Calculated properties

Compound; Space group; Case; Theory; Remark; Result; expt.
rock-salt rubidium chloride; -; -; PBE+D3; -; calculated smallest direct gap 4.744 eV; band gap 8.2 eV (rocksalt, 80 K, direct, Γ15(3/2)-Γ1 interband threshold, optical absorption)
PtSe2 (platinum(IV) selenide); -; 2D slab, +4.8% in-plane biaxial strain; DFT (PBEsol); -; "energy relative to the unstrained cell 50.59 meV/atom; mean in-plane stress, positive in tension 3.992 N/m"; -
Ge3Ru2; No. 139; -; DFT-LDA; doubtful: it includes the strain energy of another functional's geometry; energy of formation -0.1 eV per atom; -
MgSiN2 (magnesium silicon nitride); No. 156; -; SevenNet-l3i5 (machine-learned potential); -; energy of formation -0.9 eV per atom; -
Cu2GeO4; No. 121; in the unit cell of Cu2SiO4; PBEsol+U; -; density of states within about 0.2 eV of the Fermi level 0.534 states/eV per atom; -
rhombohedral CsGeCl3; R3m; -; DFT (PBEsol); -; calculated band gap 2.0 eV; -
2H-SiC; P63mc; -1% uniaxial strain along [1-100]; DFT (PBE); -; "lowest optical phonon at the zone centre (negative if imaginary) 256.1 cm⁻¹; mean electronic relative permittivity 7.065"; unstrained SiC (2H, P63mc): electronic permittivity 6.84 (along c)
cubic ClCsO4; No. 216; -0.5% uniaxial deformation along [110]; HSE06@PBE; -; calculated smallest direct gap 7.218 eV; -
AlCMoTi; No. 164; (0001) plane strained biaxially by +1%; DFT (PBE); -; density of states within about 0.2 eV of the Fermi level 0.301 states/eV per atom; -
ordered In0.5Al0.5Sb; No. 115; +2.4% axial strain along [001] at fixed cross-section; PBE+D4; -; lowest optical phonon at the zone centre (negative if imaginary) 47.80 cm⁻¹; -
MgCu2-type Al2Sr; -; -; SevenNet-l3i5 (machine-learned potential); -; "longitudinal speed of sound in a polycrystal 4.844 km/s; transverse speed of sound in a polycrystal 2.563 km/s; elastic Debye temperature 297.0 K"; -
Al3C4Ta2; No. 194; -; DFT (PBEsol); -; volume 11 Å³ per atom; -
4H-ZnS; P63mc; -1.5% biaxial strain in the (0001) plane; revPBE+D3(BJ); -; energy relative to the unstrained cell 5.094 meV/atom; -
SnS (stannous sulfide); No. 62; (010) plane strained biaxially by -0.8%; GW (G0W0@PBE); doubtful: the k-points may have missed a band edge, or a crossing of bands; calculated band gap 0.9 eV; unstrained SnS (orthorhombic (GeS-type, Pnma)): band gap 1.16 eV (single crystal, 20 K, x-polarised optical absorption)
As3O14PSi2; No. 1; (001) plane strained biaxially by +2%; DFT (PBEsol); -; "hole mass (harmonic mean over directions) 2.336 m_e; energy relative to the unstrained cell 7.089 meV/atom; mean in-plane stress, positive in tension 5.698 GPa"; -
Al5GaO12W; No. 1; -; HSE06@PBE; -; calculated smallest direct gap 4.856 eV; -
ordered MoSe0.5S1.5; -; 2D slab, +0.8% in-plane biaxial strain; DFT-LDA; doubtful; ionization potential 5.8 eV; -
D022 tantalum trialuminide; -; -; DFT (PBEsol); -; bulk modulus 139 GPa; -
BaSrTi2O6 (BST 50/50); No. 123; +2% uniaxial deformation along [110]; DFT (PBEsol); -; mean electron mass 0.58 electron masses; -
AsClMn2; No. 99; -; RPBE; -; largest spin moment on one atom 3.459 μB; -
AlTaO4 (aluminum orthotantalate); No. 12; -; DFT (PBEsol); -; calculated smallest direct gap 4.397 eV; -
GaCl3 (gallium chloride); -; 2D slab; SevenNet-0+D3(BJ) (machine-learned potential); without LO-TO splitting; top optical phonon 309 cm⁻¹; -
CaMnPb2; No. 119; (001) plane strained biaxially by -1%; DFT (PBE); -; "lattice constant a 4.507 Å; lattice constant c 21.14 Å; density 7.880 g/cm³; mean distance to the nearest neighbour 3.032 Å; shortest distance from Pb to its first shell of neighbours 2.826 Å; longest distance from Pb to its first shell of neighbours 3.574 Å"; -
AgCuSi4Zr2; No. 115; -1% uniaxial deformation along [110]; PET-OMat-S (machine-learned potential); -; volume 16 Å³ per atom; -